First-principles data

LiGeNbO5 (Pnma, orthorhombic)
functional: r2SCAN+rVV10
average volume per atom: 12 Å³ per atom
experiment: volume 12.18 Å³/atom (diffraction)

W3Se2S4 (P-3m1, trigonal)
functional: r2SCAN+D4
average volume per atom: 19 Å³ per atom

Rb2TiO3 (Cmce, orthorhombic)
functional: r2SCAN+U
bulk modulus B0: 35 GPa

AlBO3 (Cmcm, orthorhombic)
functional: DD-RSH-CAM
computed energy gap: 9.0 eV

La3Cu3As4 (I-43d, cubic)
functional: a learned potential, quasi-harmonic to first order, on a structure that the potential relaxed and DFT didn't
MLIP-predicted c-axis CTE at 300 K: 12.9 10⁻⁶/K

MgCd2V2O8 (P21/c), temperature: 300
functional: Boltzmann equation in PET-MAD, on a structure that the potential relaxed and DFT didn't
MLIP-BTE fraction of phonon thermal conductivity arising from intermode tunneling at 300 K: 52.50 %
four-phonon scattering fraction for heat-carrying phonons at 300 K (BTE, MLIP): 13.8 %
thermal-conductivity-weighted median phonon mean free path at 300 K from the BTE with a machine-learning interatomic potential: 3.1 nm
MLIP lattice thermal conductivity in the a direction at 300 K from the phonon BTE: 1.05 W/(m K)
phononic thermal conductivity κph parallel to the crystallographic b axis at 300 K from the BTE with a machine learning potential (MLP): 1.15 W/(m K)
κL,c(300 K) from MLIP + phonon BTE: 1.25 W/(m K)

PbPt6O8 (Pm-3, cubic)
functional: r2SCAN
average volume per atom: 13 Å³ per atom

TiO2 (Pmmn, orthorhombic), carriers: both
functional: a thermal average over PBEsol's bands (fitted to HSE06's)
conductivity effective mass of holes from the HSE06 band structure: 1.138 m₀

CoSbS (P213, cubic)
functional: r2SCAN+rVV10
shear modulus G: 96 GPa
Young's modulus E: 229 GPa

Cs3AsTe3 (C2/c), (22-1) surface
functional: r2SCAN+rVV10
surface formation energy: 0.3 J m-2

BAs (P63mc, hexagonal), (11-20) facet
functional: r2SCAN
surface formation energy: 1.5 J m-2

YScTe2 (Pmma, orthorhombic)
functional: r2SCAN, from the Fermi surface
average unscreened plasma frequency: 2.95 eV

Cs4Sn2Br3Cl9 (Cmm2)
functional: G0W0 from r2SCAN (with r2SCAN's spin-orbit coupling added)
minimum vertical band gap from one-shot GW with spin-orbit coupling: 4.79 eV
computed G0W0+SOC direct–fundamental gap difference: 0.00 eV

LaCoSb2 (P4/nmm)
functional: LDA
average volume per atom: 23 Å³ per atom

MgCd3Te8 (R-3, rhombohedral), temperature: 300
functional: r2SCAN+rVV10
κL,c(300 K) from DFT (r2SCAN) + phonon BTE: 0.83 W/(m K)

NiPdO2 (Pmmm, orthorhombic), temperature: 300
functional: Boltzmann equation in PET-MAD, on a structure that the potential relaxed and DFT didn't
MLIP-BTE fraction of phonon thermal conductivity arising from intermode tunneling at 300 K: 0.05 %
four-phonon scattering fraction for heat-carrying phonons at 300 K (BTE, MLIP): 5.3 %
thermal-conductivity-weighted median phonon mean free path at 300 K from the BTE with a machine-learning interatomic potential: 175.4 nm
MLIP lattice thermal conductivity in the a direction at 300 K from the phonon BTE: 127.72 W/(m K)
phononic thermal conductivity κph parallel to the crystallographic b axis at 300 K from the BTE with a machine learning potential (MLP): 98.68 W/(m K)
κL,c(300 K) from MLIP + phonon BTE: 98.88 W/(m K)

Hf2BeGeTe (P-6m2, hexagonal)
functional: r2SCAN+rVV10
shear modulus G: 86 GPa
Young's modulus E: 210 GPa

LiBeSb (F-43m, cubic), (110) facet
functional: r2SCAN+rVV10
surface formation energy: 0.9 J m-2

half-Heusler LuPtSb (F-43m)
functional: HSE06
computed lowest direct bandgap: 0.53 eV

Ra2CuO3 (Immm)
functional: r2SCAN+U
average volume per atom: 18 Å³ per atom

Re2Os (P63/mmc, hexagonal), (0001) facet
functional: r2SCAN+rVV10
surface formation energy: 3.1 J m-2

Ni2CrWO8 (Pmmn, orthorhombic)
functional: Meep, on r2SCAN with the gap of HSE06
extinction ratio of the wire grid at 193 nm: 43.3 dB
pass-axis transmittance of the wire grid at 193 nm: 28 %

Y2MgHfO6 (P21/c, monoclinic)
functional: r2SCAN
net spin moment: 0.0 μB per atom

NdHO (F-43m, cubic)
functional: HSE06
remark: 4f levels left out
computed lowest direct bandgap: 4.92 eV
computed band gap with SOC: 4.62 eV

RuWO4 (Cmmm)
functional: r2SCAN+U
shear modulus G: 103 GPa
Young's modulus E: 273 GPa

Zr4N3 (Pm-3m, cubic)
functional: r2SCAN
average volume per atom: 14 Å³ per atom

YSc3 (Cmcm, orthorhombic)
functional: r2SCAN
computed energy gap: 0.0 eV

ZnHf2S4 (P-3m1, trigonal)
functional: r2SCAN
net spin moment: 0.0 μB per atom

Cr3TcBe (R3m, rhombohedral)
functional: r2SCAN
average volume per atom: 12 Å³ per atom

Ba3Al8SnTe16 (C2)
functional: r2SCAN
formation energy per atom: -0.9 eV/atom

Sc3Ni2Os4 (I41/amd)
functional: r2SCAN
r2SCAN full-QHA average linear CTE at 300 K: 7.5 10⁻⁶/K
fraction of the positive contribution to thermal expansion canceled by modes with negative Grüneisen parameters at 300 K (r2SCAN): 0.00 %
absolute difference between the r2SCAN mean linear thermal expansion coefficient from 300 to 1000 K and 8 × 10⁻⁶/K: 0.4 10⁻⁶/K

TaNiGe (Pnma, orthorhombic)
functional: r2SCAN
formation energy per atom: -0.5 eV/atom